{"compound": "CsO7Rb2U2", "space_group": "Cmcm, orthorhombic", "method": "r2SCAN+U", "calculated band gap Eg [eV]": 1.50}
{"compound": "C10H7BrN2", "space_group": "P21/c", "method": "r2SCAN+rVV10", "calculated band gap Eg [eV]": 3.31}
{"compound": "CdZn3S4", "space_group": "P-43m", "method": "GW (G0W0@r2SCAN)", "calculated band gap Eg [eV]": 3.21, "experiment": "Cd0.25Zn0.75S (alloy, P63mc): band gap = 3.2 eV (film, optical absorption)"}
{"compound": "As2H3O8Rb3", "space_group": "P1, triclinic", "method": "DFT-r2SCAN", "calculated band gap Eg [eV]": 4.62}
{"compound": "O4SbTa", "space_group": "Cmc2_1, orthorhombic", "method": "DFT-r2SCAN", "calculated band gap Eg [eV]": 3.06, "experiment": "O4SbTa (Pna21): band gap = 3.7 eV (powder, diffuse reflectance)"}
{"compound": "Tl2BiGaO4", "space_group": "Pmn21", "method": "DFT-HSE06", "calculated band gap Eg [eV]": 2.19}
{"compound": "Na4O8Pd3", "space_group": "R-3m, rhombohedral", "method": "DFT-HSE06", "calculated band gap Eg [eV]": 2.62}
{"compound": "Cu3GaIn2Se6", "space_group": "C2, monoclinic", "method": "DFT-r2SCAN", "calculated band gap Eg [eV]": 0.20}
{"compound": "InGa2Cl7", "space_group": "Pna21", "method": "DFT-HSE06", "calculated band gap Eg [eV]": 4.59}
{"compound": "Cs2SnBrCl3", "space_group": "I4mm", "method": "DFT-HSE06", "calculated band gap Eg [eV]": 1.98}
{"compound": "Tl3UBr2Cl6", "space_group": "C2/m", "method": "DFT-HSE06", "calculated band gap Eg [eV]": 1.43}
{"compound": "CaCl2H2Sr", "space_group": "P4mm, tetragonal", "method": "DFT-HSE06", "calculated band gap Eg [eV]": 5.00}
{"compound": "Cu2GeSTe2", "space_group": "Imm2, orthorhombic", "method": "DFT-r2SCAN", "calculated band gap Eg [eV]": 0.00}
{"compound": "B2Ru5Zr3", "space_group": "P4/mbm, tetragonal", "method": "DFT-r2SCAN", "calculated band gap Eg [eV]": 0.00}
{"compound": "Sr3Fe2WO9", "space_group": "C2/m", "method": "r2SCAN+U", "calculated band gap Eg [eV]": 1.97}
{"compound": "O7SbY3", "space_group": "Cmcm, orthorhombic", "method": "DFT-HSE06", "calculated band gap Eg [eV]": 4.86}
{"compound": "UTiBr6", "space_group": "C2/m", "method": "DFT-HSE06", "calculated band gap Eg [eV]": 1.22}
{"compound": "IrNbTa2", "space_group": "Ama2, orthorhombic", "method": "DFT-r2SCAN", "calculated band gap Eg [eV]": 0.00}
{"compound": "AgLa4MgZn2", "space_group": "R-3m, rhombohedral", "method": "DFT-r2SCAN", "calculated band gap Eg [eV]": 0.00}
{"compound": "KNaPo", "space_group": "Pnma, orthorhombic", "method": "DFT-HSE06", "calculated band gap Eg [eV]": 1.94}
{"compound": "Bi2Ca2O7", "space_group": "Imma, orthorhombic", "method": "GW (G0W0@r2SCAN)", "calculated band gap Eg [eV]": 2.16}
{"compound": "AsCo2LaSb", "space_group": "P4/nmm, tetragonal", "method": "DFT-r2SCAN", "calculated band gap Eg [eV]": 0.00}
{"compound": "C13H10O5", "space_group": "P-1, triclinic", "method": "DFT-HSE06", "calculated band gap Eg [eV]": 3.85}
{"compound": "MnAuO3", "space_group": "P21/m", "method": "DFT-HSE06", "calculated band gap Eg [eV]": 2.77}